DFT results

| Formula | Space group | System | Functional | Remark | Result | experiment |
|---|---|---|---|---|---|---|
| ordered Sr0.5Ca0.5Zr0.5Ti0.5O3 | I-4, no. 82 | -1% uniaxial strain along [100] | rigid-ion Morse (force field) | - | total energy per atom referenced to zero strain 0.823 meV per atom; uniaxial stress (tension positive) -2.082 GPa | - |
| TiSi (titanium monosilicide) | Cmmm, no. 65 | +3% biaxial strain in the (001) plane | PET-OMAD-S (machine-learned potential) | - | lowest q = 0 optical phonon frequency ν_opt (minus sign if imaginary) 182.1 cm-1 | - |
| ordered GaTe0.5Se0.5 | R3m, no. 160 | at 4 GPa | SevenNet-0+D3(BJ) (machine-learned potential) | - | lowest q = 0 optical phonon frequency ν_opt (minus sign if imaginary) 30.02 cm-1 | - |
| Ti3VO8 | Cm, no. 8 | - | DFT (PBE) | - | largest local spin magnetic moment μ_spin 0.701 Bohr magnetons | - |
| L12 Pt3Sn | - | - | DFT (r2SCAN) | - | lattice parameter a 4.029 angstrom; calculated density 17.87 g/cm3; average nearest-neighbor distance 2.849 angstrom | a = 3.993 Å (ordered Cu3Au type) |
| Y3Sc4N7 | R-3m, no. 166 | R-3m order with 29% unlike pairs | DFT (PBE) | doubtful: it includes the strain energy of another functional's geometry | energy difference ΔE with respect to the R3m ordered configuration -0.147 meV per atom | - |
| CaHfS3 (calcium hafnium sulfide) | P3m1, no. 156 | on the lattice of SrHfS3 | DFT (PBEsol) | without LO-TO splitting | highest-frequency Γ mode without LO–TO splitting 346 cm-1 | - |
| Ga2AlN3 | P3m1, no. 156 | at 6 GPa | PW91 | - | me* 0.25 m0 | - |
| YAlO3 (yttrium monoaluminate) | P3m1, no. 156 | - | r²SCAN+rVV10 | - | atomic volume 12.0 Å³ per atom | YAlO3 (P63/mmc): volume 12.34 Å³/atom (diffraction) |
| KMo3S3 | P6_3/m, no. 176 | -1% biaxial strain in the (0001) plane | PET-OMAD-S+D3(BJ) (machine-learned potential) | - | total energy per atom referenced to zero strain 0.922 meV per atom; mean in-plane normal stress in the tension-positive convention -0.813 GPa | - |
| CoTi | Pm-3m | - | DFT (PBE) | - | atomic volume 13.3 Å³ per atom | - |
| CaInNH2 | P-6m2, no. 187 | at 3 GPa | rev-vdW-DF2 | - | calculated Eg^dir 0.664 eV | - |